Computed values

FeCo3Al4 (P4/mmm) was studied in DFT-r2SCAN, where its magnetic moment per atom equals 0.05 Bohr magnetons per atom.
Within HSE06+D3(BJ), Bi<sub>2</sub>CuLiO<sub>2</sub>S<sub>2</sub> (P-4m2) is found to have a calculated smallest valence-to-conduction band gap at the same k-point of 1.764 eV.
ZnCdPb<sub>2</sub>Se<sub>4</sub> (Pmmm) was studied in vdW-DF2, where its calculated bandgap equals 0.00 eV.
TiNbCo2Cu (Cmmm) was studied in DFT-HSE06 (remark: doubtful: it includes the strain energy of another functional's geometry), where its total-energy difference E − E(ordered Pmc21) equals 8.137 meV/atom.
V6IrCo (I4/mmm) was studied in DFT-r2SCAN, where its DOS near E<sub>F</sub> (about ±0.2 eV) equals 0.888 states/eV per atom, its spin polarization near the Fermi level equals 32.78 % and its maximum site-projected spin moment equals 1.483 μB.
MoNi3 (P63/mmc) was studied in PET-OMat-S (machine-learned potential), where its compression modulus equals 225 GPa.
Zn<sub>13</sub>Fe (C2/m) was studied in r2SCAN+rVV10, where its DOS near E<sub>F</sub> (about ±0.4 eV) equals 0.269 states/eV per atom.
ReWMoVSe<sub>8</sub> (Pmm2) was studied in r2SCAN+D3(BJ), where its ρ equals 7.949 g/cc, its mean nearest-neighbour (NN) spacing equals 2.493 angstrom, its lattice parameter a equals 3.317 angstrom, its unit cell dimension b equals 12.63 angstrom, its unit cell dimension c equals 5.729 angstrom and its ⟨d<sub>NN</sub>⟩ (V site, 6-fold coordination) equals 2.477 angstrom.
Within MACE-MPA-0 (machine-learned potential), Pd<sub>6</sub>PtCoSi<sub>8</sub> (Pm) is found to have a compression modulus of 157 GPa.
Within DFT-HSE06, Al<sub>4</sub>Co<sub>5</sub>Ge (P4/mmm) (remark: doubtful) is found to have a volume per atom of 11.5 Å^3/atom.
Within DFT-PBEsol, InCuPd<sub>4</sub> (F-43m) (lattice fixed to that of Ni<sub>4</sub>CuIn) is found to have a mean nearest-neighbour (NN) spacing of 2.479 angstrom and a ⟨d<sub>NN</sub>⟩ (Pd site, 6-fold coordination) of 2.347 angstrom.
Within DFT-HSE06, Sn<sub>4</sub>Cu<sub>2</sub>Ag (C2/m) is found to have a volume per atom of 21.3 Å^3/atom.
Within PET-OMat-S (machine-learned potential), LiRu<sub>3</sub>Y<sub>2</sub> (R-3m) is found to have a compression modulus of 116 GPa.
Within r2SCAN+rVV10, hexagonal BN (+1.5% axial strain in the [1-100] direction) is found to have a calculated smallest valence-to-conduction band gap at the same k-point of 4.077 eV. Experimentally, BN (hexagonal (layered), P63/mmc) has a smallest direct gap of 6.42 eV (film, 300 K, photocurrent excitation spectroscopy).
Within HISS, CoMn<sub>2</sub>S<sub>2</sub>O<sub>4</sub> (Cm) (-1.6% axial strain in the [010] direction) is found to have a maximum site-projected spin moment of 2.943 μB.
Within DFT (LDA), SnPbLi<sub>2</sub>S<sub>2</sub>Se<sub>2</sub> (P2) ((001) biaxial strain, ε = -0.75%) is found to have a calculated smallest valence-to-conduction band gap at the same k-point of 1.848 eV.